With r²SCAN, we obtain for marcasite-type RuSb2 (space group Pnnm) a volume of 21.5 Å³ per atom. Experiment gives it a volume of 21.05 Å³/atom (diffraction).
Calculations on K2 Pt1 S2 (space group Immm) with HSE06 yield a volume of 24.4 Å³ per atom. Experiment gives it a volume of 23.82 Å³/atom (diffraction).
With r²SCAN, we obtain for Ag1 Cl6 Co1 Cs2 (space group Fm-3m) a volume of 26.0 Å³ per atom.
With r²SCAN, we obtain for Co5 Li4 O10 (space group C2/m) a volume of 8.4 Å³ per atom.
Calculations on Ca3NH (space group P3m1) with r²SCAN yield a volume of 20.7 Å³ per atom.
Calculations on Be1 Ti1 (space group Pm-3m) with r²SCAN yield a volume of 12.6 Å³ per atom.
Calculations on Co1 I5 Mo1 (space group Ama2) with r2SCAN+U+rVV10 yield a volume of 39.4 Å³ per atom.
Calculations on Li1 S2 Tl1 (space group Pna21) with r²SCAN yield a volume of 23.9 Å³ per atom.
With r²SCAN, we obtain for F1 Pr1 S1 (space group P4/nmm) a volume of 18.4 Å³ per atom. Experiment gives it a volume of 18.06 Å³/atom (diffraction).
With GGA-PBE, we obtain for EuNi2Ru2B4 (space group P42mc) a volume of 11.2 Å³ per atom.
With r²SCAN, we obtain for O6 Os2 Ra1 (space group P63/mcm) a volume of 15.8 Å³ per atom.
Calculations on B1 Ru1 U1 (space group Pnma) with r²SCAN yield a volume of 14.0 Å³ per atom.